DFT-r2SCAN predicts that CoCu [R$\bar{3}$m, No. 166] has a density of states within about 0.2 eV of the Fermi energy of 0.535 states/eV per atom, a ⟨v$_F$⟩ of 5.261 10⁵ m/s, an electron spin polarization in an energy window around E$_F$ of -49.94 % and a max. atomic spin moment m$_s$ of 1.852 μ_B.

rev-vdW-DF2 gives TiPt2S2Se4 [P3m1] (at 0.5 GPa) a density of states within about 0.2 eV of the Fermi energy of 0.252 states/eV per atom.

AM05 predicts that Ta$_2$Se$_3$ [P2$_1$/m, No. 11] (-0.75% equibiaxial strain in (100)) has a density of states within about 0.2 eV of the Fermi energy of 0.412 states/eV per atom.

DFT (LDA) gives NiMg$_3$ [Pm$\bar{3}$m, No. 221] a density of states within about 0.2 eV of the Fermi energy of 0.408 states/eV per atom, a ⟨v$_F$⟩ of 7.653 10⁵ m/s, a polycrystalline shear modulus in the Voigt-Reuss-Hill approximation of 33.84 GPa, a polycrystalline Young's modulus (Hill) of 86.85 GPa, an elastic constant C$_{11}$ of 85.85 GPa and an elastic constant C$_{12}$ of 57.30 GPa.

DFT-HSE06 gives Pb$_2$Hg$_2$S$_3$Te [Pmmm, No. 47] a density of states within about 0.2 eV of the Fermi energy of 0.154 states/eV per atom.

TPSS gives RuAg2Cu3 [P3m1] a density of states within about 0.2 eV of the Fermi energy of 0.576 states/eV per atom and a max. atomic spin moment m$_s$ of 0.743 μ_B.

optPBE-vdW predicts that IrNiCuAl [Pmmm, No. 47] has a density of states within about 0.2 eV of the Fermi energy of 0.830 states/eV per atom and a ⟨v$_F$⟩ of 3.031 10⁵ m/s.

WC gives Mg$_2$TiHg [P4/mmm, No. 123] a density of states within about 0.2 eV of the Fermi energy of 0.890 states/eV per atom and a ⟨v$_F$⟩ of 3.242 10⁵ m/s.

PBEsol+SOC gives platinum difluoride [P4$_2$/mnm, No. 136] (at the lattice parameters of NiF$_2$) (remark: doubtful: a missing or small moment may come from starting with too little spin, or none) a density of states within about 0.2 eV of the Fermi energy of 0.453 states/eV per atom.

DFT-PBEsol gives Ti3C2N [Immm] (at 6 GPa) a density of states within about 0.2 eV of the Fermi energy of 0.256 states/eV per atom.

HSE12s predicts that Fe$_2$Co [P$\bar{3}$m1, No. 164] has a density of states within about 0.2 eV of the Fermi energy of 0.405 states/eV per atom, an electron spin polarization in an energy window around E$_F$ of -52.23 % and a max. atomic spin moment m$_s$ of 3.184 μ_B.

DFT-r2SCAN gives BaTiP$_2$ [R$\bar{3}$m, No. 166] (at the lattice parameters of BaHfP$_2$) a density of states within about 0.2 eV of the Fermi energy of 0.211 states/eV per atom, a ⟨v$_F$⟩ of 4.410 10⁵ m/s, a polycrystalline shear modulus in the Voigt-Reuss-Hill approximation of 36.33 GPa, a polycrystalline Young's modulus (Hill) of 89.22 GPa, an elastic constant C$_{11}$ of 94.24 GPa and an elastic constant C$_{12}$ of 26.91 GPa.

rSCAN predicts that Ta$_4$VPd [Amm2, No. 38] (+3% strain applied along the [100] axis) has a density of states within about 0.2 eV of the Fermi energy of 0.918 states/eV per atom.

DFT-PBEsol predicts that RuPd$_2$NiSi$_4$ [Pm, No. 6] has a density of states within about 0.2 eV of the Fermi energy of 0.232 states/eV per atom.

DFT-HSE06 gives Ca2N2Br [C2/c] (on the lattice of Ca2N2I) a density of states within about 0.2 eV of the Fermi energy of 0.137 states/eV per atom.

DFT-PBEsol gives CoPd$_2$NiSi$_4$ [Pm, No. 6] a density of states within about 0.2 eV of the Fermi energy of 0.262 states/eV per atom.

DFT-PBEsol predicts that Sc$_2$FeGa$_4$Ge$_2$ [I4/mmm, No. 139] has a density of states within about 0.2 eV of the Fermi energy of 0.398 states/eV per atom, a polycrystalline shear modulus in the Voigt-Reuss-Hill approximation of 47.20 GPa, a polycrystalline Young's modulus (Hill) of 122.2 GPa, an elastic constant C$_{11}$ of 167.6 GPa, an elastic constant C$_{12}$ of 47.54 GPa and an elastic constant C$_{13}$ of 70.81 GPa.

HSE12s gives V2Ru3Ir3 [R-3m] (+3.6% shear strain between [0001] and [11-20]) (remark: doubtful: the k-mesh, or the interpolation on it, may be too coarse) a density of states within about 0.2 eV of the Fermi energy of 0.648 states/eV per atom.

MS2 gives Hf4ZrRh [P4/mmm] (-1% uniaxial strain along [001]) a density of states within about 0.2 eV of the Fermi energy of 1.020 states/eV per atom.

DFT-PBEsol gives CoAuSn$_6$ [R$\bar{3}$, No. 148] a density of states within about 0.2 eV of the Fermi energy of 0.538 states/eV per atom.

OFR2 gives NiTlSe [C2/m, No. 12] a density of states within about 0.2 eV of the Fermi energy of 0.301 states/eV per atom.

DFT-r2SCAN predicts that CrB-type manganese monoboride (+1.6% equibiaxial strain in (010)) has a density of states within about 0.2 eV of the Fermi energy of 0.295 states/eV per atom, a ⟨v$_F$⟩ of 3.281 10⁵ m/s, an electron spin polarization in an energy window around E$_F$ of -5.07 % and a max. atomic spin moment m$_s$ of 2.209 μ_B.

MS-B86bl predicts that TiCrAs$_2$ [Pmc2$_1$, No. 26] (at the lattice parameters of TiMoAs$_2$) has a density of states within about 0.2 eV of the Fermi energy of 0.509 states/eV per atom.

DFT (LDA) predicts that niobium dioxide [Fmm2, No. 42] has a density of states within about 0.2 eV of the Fermi energy of 0.523 states/eV per atom and a ⟨v$_F$⟩ of 2.744 10⁵ m/s.

OFR2 predicts that MgIr$_2$Sn$_2$ [P$\bar{3}$m1, No. 164] has a density of states within about 0.2 eV of the Fermi energy of 0.392 states/eV per atom.

DFT-HSE06 gives Pd$_4$Ag$_2$ZnGa [P4/mmm, No. 123] a density of states within about 0.2 eV of the Fermi energy of 0.231 states/eV per atom, a polycrystalline shear modulus in the Voigt-Reuss-Hill approximation of 53.03 GPa, a polycrystalline Young's modulus (Hill) of 140.2 GPa, an elastic constant C$_{11}$ of 189.1 GPa, an elastic constant C$_{12}$ of 100.5 GPa and an elastic constant C$_{13}$ of 109.7 GPa.

r2SCAN+SOC predicts that fct CoPt ([100], [001] shear strain component = +1.12%) has a density of states within about 0.2 eV of the Fermi energy of 0.785 states/eV per atom, a max. atomic spin moment m$_s$ of 2.144 μ_B and a magnitude of the largest atomic orbital magnetic moment of 0.073 μ_B. In experiments on CoPt (P4/mmm), the ordered moment is 1.7 μB (for Co, on a powder).

vdW-DF gives ZrTe3 [Cmcm] (at 4.5 GPa) a density of states within about 0.2 eV of the Fermi energy of 0.316 states/eV per atom.

r2SCAN+SOC predicts that Ag$_3$Sn$_2$ [C2/m, No. 12] has a density of states within about 0.2 eV of the Fermi energy of 0.318 states/eV per atom.

DFT-r2SCAN predicts that CoPd5 [Cmmm] has a density of states within about 0.2 eV of the Fermi energy of 0.951 states/eV per atom, an electron spin polarization in an energy window around E$_F$ of -47.32 % and a max. atomic spin moment m$_s$ of 2.344 μ_B.

v2-sregTM predicts that UCuP2 [I4/mmm] (+4.5% biaxial strain in the (001) plane) has a density of states within about 0.2 eV of the Fermi energy of 1.144 states/eV per atom, an electron spin polarization in an energy window around E$_F$ of 70.04 % and a max. atomic spin moment m$_s$ of 1.602 μ_B.

DFT (LDA) gives Mo$_3$Rh$_4$Co [Cmm2, No. 35] a density of states within about 0.2 eV of the Fermi energy of 1.110 states/eV per atom.